DFT results

HSE06@PBE gives Ge2SiN4 (No. 6) a calculated direct band gap of 4.398 eV. optB88-vdW predicts that Mg4GaSb (No. 166) (remark: doubtful: it includes the strain energy of another functional's geometry) has a formation energy from the elements of -0.28 eV atom⁻¹. PBEsol predicts that Lu2NAs (No. 156) has a V/N of 22.3 Å3/atom. PET-OMat-S (machine-learned potential) predicts that LuCoNiO4 (No. 160) has a V/N of 12.0 Å3/atom. r2SCAN predicts that Au3In (No. 164) (remark: doubtful) has a mean Fermi velocity ⟨v_F⟩ of 8.724 10⁵ m/s. LDA predicts that ZrMoGeSi3 (No. 38) has a DOS within ~0.2 eV of E_F of 0.387 states/eV per atom. PBE+D3(BJ) gives Bi4Nb2Te5Se (P3m1) a V/N of 26.9 Å3/atom. PBE+U gives AgFeTiO4 (No. 74) a formation energy from the elements of -2.08 eV atom⁻¹. PBEsol predicts that kesterite Ag2ZnSiSe4 has an electron band mass of 0.09 m₀. rev-vdW-DF2 predicts that a two-dimensional (2D) nanosheet of WTe2 (tungsten telluride) has an electron affinity of 3.67 eV. PBE+D3 gives NaI (sodium iodide) (No. 225) (under uniaxial strain of -1.5% in the [111] direction) a V/N of 32.7 Å3/atom. Measurements on unstrained NaI (Fm-3m) find a volume of 33.90 Å³/atom (diffraction). LDA gives Cd3Ga2SnO8 (No. 8) (+2.4% biaxial strain parallel to (001)) a V/N of 12.7 Å3/atom.